PBEsol+D3 run on HgF2 [P42/mnm] (remark: doubtful: it relaxed to a cell whose proportions differ from the given one's by over 8%) finished: average volume per atom = 16.1 A^3/atom [lab value: HgF2 (Fm-3m): volume 14.17 Å³/atom (diffraction)]
PBE+D3(BJ) run on TaSSe [#164], P3̄m1 configuration, 25% heteroatomic pairs finished: calculated E_g = 0.00 eV [lab value: TaSSe (1T, P-3m1): band gap 0 eV (a metal, no gap)]
PET-OMAD-S+D3(BJ) (machine-learned potential) run on vacancy-ordered double perovskite cesium hexachlorostannate(IV) [#225], biaxially strained by -2% in the (001) plane finished: softest optical mode frequency at q = 0 (negative if unstable) = 54.09 cm⁻¹
DFT (PBE) run on HfWSn₂O₈ [#47], fixed HfWTi₂O₈ cell finished: N(E) within ~0.4 eV of E_F = 0.314 states/eV per atom